First-principles data

Calculations on a free-standing 2D crystal of MoSTe (-1.5% biaxial strain in its plane) with PET-MAD-S 1.6 (machine-learned potential) yield a lowest optical phonon at the zone centre (negative if imaginary) of 157.5 cm⁻¹.
With r2SCAN meta-GGA, we obtain for CsLaZr2O6 (space group Amm2, orthorhombic) a lowest optical phonon at the zone centre (negative if imaginary) of -32.41 cm⁻¹.
With DFT (PBE), we obtain for SrPbZrTiO6 (space group F-43m, cubic) (+3.6% biaxial strain in the (001) plane) a volume of 14.1 Å³/atom.
Calculations on PbSi2Ge3 (space group P3m1, trigonal) (+0.75% biaxial strain in the (0001) plane) with MACE-MPA-0 (machine-learned potential) yield an energy relative to the unstrained cell of 0.863 meV/atom and a mean in-plane stress, positive in tension of 0.745 GPa.
With DFT (PBEsol), we obtain for Ag2CoSn (space group Fm-3m, cubic) a density of 9.918 g/cm³, a mean distance to the nearest neighbour of 2.776 Å, a lattice constant a of 6.411 Å and a mean distance from the Co site to its 8 nearest neighbours of 2.776 Å.
With PBE+U, we obtain for CuNiMnO4 (space group Cmcm, orthorhombic) a formation energy of -1.18 eV/atom.
With DFT (PBE), we obtain for γ-CuBr a mean electron effective mass of 0.13 m_e. Experimentally, CuBr (F-43m) has an electron mass of 0.2 m_e (zincblende).
Calculations on ScGa2AlO6 (space group Cm) with DFT (PBE) yield a volume of 11.2 Å³/atom.
Calculations on ordered Cd0.5Zn0.5Se (space group P3m1, trigonal) (-0.5% biaxial strain in the (0001) plane) with Stillinger-Weber (force field) yield a volume of 24.9 Å³/atom.
With DFT (PBE), we obtain for La2Si2O7 (space group Fd-3m, cubic) (-2.4% uniaxial strain along [001]) a volume of 11.5 Å³/atom. In experiments on unstrained La2Si2O7 (P-1), the volume is 13.17 Å³/atom (diffraction).
With DFT (PBEsol), we obtain for ScVSi2 (space group Pmc21, orthorhombic) (+3% uniaxial strain along [001]) a volume of 15.2 Å³/atom.
With r²SCAN+D3(BJ), we obtain for ordered W0.75Mo0.25Se0.5Te1.5 (space group Pm, monoclinic) (-1.5% biaxial strain in the (001) plane) a longest distance from Te to its first shell of neighbours of 2.791 Å and a strain normal to the (001) plane of 1.475 %.
Calculations on ordered HfSnS2.5Se1.5 (space group Pm, monoclinic) with HSEsol yield a theoretical smallest direct gap of 1.274 eV.
With r2SCAN meta-GGA, we obtain for Ga6AsSb5 (space group Cm, monoclinic) a volume of 27.8 Å³/atom.
Calculations on GaBAs2 (space group R3m, rhombohedral) (+2% biaxial strain in the (10-10) plane) with HSE06 hybrid DFT (remark: doubtful: the step to a band edge, which was taken from another method's bands, may not hold here) yield a theoretical band gap of 0.62 eV.
Calculations on layered hexagonal ScN with GW (G0W0@PBE) yield a theoretical band gap of 1.45 eV. In the lab, ScN (Fm-3m) shows a band gap of 0.9 eV.
Calculations on ZB GaAs (-1.2% biaxial strain in the (110) plane) with r2SCAN meta-GGA yield a theoretical smallest direct gap of 1.037 eV. In experiments on unstrained GaAs (F-43m), the band gap is 1.42 eV (298 K, direct).
Calculations on Cr2Te3 (space group R-3, rhombohedral) with HSE06 hybrid DFT yield a net magnetic moment of 1.21 μB/atom. Measurements on Cr2Te3 (P-31c) find a net moment of 0.8 μB/atom (from magnetisation measurements).
Calculations on ordered Mg0.375Zn0.625O (space group Pm, monoclinic) (Pm order with 46% unlike pairs) with PBE0 yield a theoretical band gap of 4.07 eV.
Calculations on Fe2CoPd2Ni3 (space group C2/m, monoclinic) with rev-vdW-DF2 yield a net magnetic moment of 1.24 μB/atom.
Calculations on HfGe2NbO8 (space group C222) with DFT (PBE) yield a theoretical band gap of 0.00 eV.
With DFT-LDA, we obtain for Fe4Co3Ni (space group Cmmm, orthorhombic) (-0.5% biaxial strain in the (001) plane) a density of states within about 0.2 eV of the Fermi level of 0.937 states/eV per atom, a spin polarisation near the Fermi level of -59.63 %, a largest spin moment on one atom of 2.618 μB, an energy relative to the unstrained cell of 0.742 meV/atom and a mean in-plane stress, positive in tension of -2.061 GPa.
Calculations on CdSnSb2 (space group P3m1, trigonal) (+2% uniaxial strain along [0001]) with DFT (PBEsol) yield a lattice constant a of 4.574 Å, a lattice constant c of 7.618 Å, a density of 5.710 g/cm³, a mean distance to the nearest neighbour of 2.791 Å, a shortest distance from Cd to its first shell of neighbours of 2.728 Å and a longest distance from Cd to its first shell of neighbours of 2.914 Å.
With PET-OMat-S (machine-learned potential), we obtain for Hf2Ti5IrSi8 (space group Pm, monoclinic) (+1.2% biaxial strain in the (010) plane) a volume of 15.5 Å³/atom.
With AM05, we obtain for Y2ScInN4 (space group I-4m2) a mean electron effective mass of 0.30 m_e.
Calculations on FeAg (space group R-3m, rhombohedral) with DFT (PBE) yield a density of states within about 0.2 eV of the Fermi level of 0.932 states/eV per atom, a mean Fermi velocity of 3.778 10⁵ m/s, a spin polarisation near the Fermi level of -68.86 % and a largest spin moment on one atom of 2.857 μB.
Calculations on CuAu-ordered Ga0.5Al0.5N (at 12 GPa) with PET-OMAD-S (machine-learned potential) yield a volume of 10.3 Å³/atom.
With DFT-LDA, we obtain for a free-standing 2D crystal of PbSnO2 (+2% uniaxial strain in its plane, at right angles to a shortest lattice vector) (remark: doubtful: the k-points may have missed a band edge, or a crossing of bands) a mean electron effective mass of 0.62 m_e.
Calculations on Ta2NbSi6 (space group C222, orthorhombic) (+2% biaxial strain in the (001) plane) with DFT (PBEsol) yield a volume of 14.8 Å³/atom.
Calculations on orthorhombic SrCuO2 (-1.5% biaxial strain in the (001) plane) with PET-OMAD-S (machine-learned potential) yield an energy relative to the unstrained cell of 3.837 meV/atom and a mean in-plane stress, positive in tension of -3.051 GPa.
With PET-OMAD-S (machine-learned potential), we obtain for MgZn5Se6 (space group Pmm2, orthorhombic) a formation energy of -0.76 eV/atom.
Calculations on TiRu3Al6 (space group Amm2, orthorhombic) (-1% biaxial strain in the (010) plane) with DFT (PBEsol) yield a density of states within about 0.2 eV of the Fermi level of 0.431 states/eV per atom, an energy relative to the unstrained cell of 2.921 meV/atom and a mean in-plane stress, positive in tension of -3.394 GPa.